At the r²SCAN level, AlBN2 (space group Pna21) shows a bulk modulus of 280 GPa.
At the r²SCAN level, Pd6YKSe8 (space group Pm-3) shows a bulk modulus of 82 GPa.
According to r2SCAN+U+rVV10, NiHg2F6 (space group P-3) has a bulk modulus of 95 GPa.
According to r2SCAN+rVV10, InNaSe2 (space group R-3m) has a bulk modulus of 46 GPa.
According to r2SCAN+U, VNi7La16O24F16 (space group P1) has a bulk modulus of 101 GPa.
At the r²SCAN level, PbPd5Mn2 (space group C2/m) shows a bulk modulus of 138 GPa.
According to r²SCAN, Mn2ZnO3 (space group C2/m) has a bulk modulus of 173 GPa.
At the r2SCAN+D4 level, W7Sb4Se14 (space group P-3) shows a bulk modulus of 35 GPa.
According to r2SCAN+U, Fe5B4O12 (space group P-1) has a bulk modulus of 130 GPa.
At the r²SCAN level, AuBiO2 (space group P2_1/m) shows a bulk modulus of 62 GPa.
At the r2SCAN+rVV10 level, Li29MgZnO(CN2)15(NH2) (space group P1) shows a bulk modulus of 50 GPa.
At the r2SCAN+rVV10 level, Mo4Ta8AsSe23 (space group Cm) shows a bulk modulus of 49 GPa.
At the r²SCAN level, TiCuAg2 (space group P4/nmm) shows a bulk modulus of 118 GPa.
At the r²SCAN level, Hf8In4N5 (space group P-6m2) shows a bulk modulus of 158 GPa.
According to r2SCAN+rVV10, SnMgCa2Te4 (space group R-3m) has a bulk modulus of 45 GPa.
According to r2SCAN+rVV10, Bi4Cu2Te (space group R-3m) has a bulk modulus of 44 GPa.
At the r²SCAN level, GaTaNa10P6 (space group Pc) shows a bulk modulus of 34 GPa.
At the r2SCAN+rVV10 level, CH3NH3TlGe2Cl6 (space group P1) shows a bulk modulus of 15 GPa.
At the r2SCAN+rVV10 level, SnMg14Se16 (space group I4/mmm) shows a bulk modulus of 62 GPa.
According to r2SCAN+D4, Te3SO12 (space group P-1) has a bulk modulus of 58 GPa.
At the PBEsol level, CsMg2Au4 (space group P4/mmm) shows a bulk modulus of 39 GPa.
According to r²SCAN, gadolinium niobate (GdNbO4) (space group C2/c) has a bulk modulus of 144 GPa. In experiments on it, the bulk modulus is 164 GPa (powder, high-pressure X-ray diffraction).
According to r2SCAN+rVV10, VNa3Se4 (space group Pna2_1) has a bulk modulus of 24 GPa.
At the r²SCAN level, Hg7TiMg8 (space group I4/mmm) shows a bulk modulus of 57 GPa.
According to r2SCAN+D4, 2H-MoS2 (space group P63/mmc) has a bulk modulus of 55 GPa. Experiment gives MoS2 (P63/mmc) a bulk modulus of 53.4 GPa (powder, energy-dispersive synchrotron XRD in a diamond anvil cell).
According to r²SCAN, Rb6Cu3Mn2TaSe4S8 (space group Fddd) has a bulk modulus of 20 GPa.
According to r2SCAN+rVV10, HfBaN2 (space group P6_3/mmc) has a bulk modulus of 161 GPa.
According to r2SCAN+rVV10, CoHfP (space group Pnma) has a bulk modulus of 225 GPa.
According to r²SCAN, FeNi2O4 (space group Fd-3m) has a bulk modulus of 206 GPa.
At the r²SCAN level, SC16 gallium arsenide (space group Pa-3) shows a bulk modulus of 68 GPa. When GaAs (F-43m) is measured, the bulk modulus is 75.5 GPa (300 K, adiabatic).
At the r²SCAN level, V13S27 (space group P-1) shows a bulk modulus of 32 GPa.
According to r²SCAN, Th3Y4KAs6Te2 (space group P6_3/mmc) has a bulk modulus of 67 GPa.